DFT-LDA predicts that Cd2Zn2S3Se in Cmm2 has a computed band gap E_g of 1.11 eV.

DFT (PBEsol) predicts that SiO2 in Cc has a volume of 15.4 Å3/atom. In the lab, SiO2 (Cc) shows a volume of 14.74 Å³/atom (diffraction).

MACE-MPA-0 (machine-learned potential) predicts that MoNb2N3 in P6_3/mmc has a volume of 10.6 Å3/atom.

HSE06 hybrid DFT gives Zn2CdS2Se in Cmc2_1 a volume of 22.7 Å3/atom.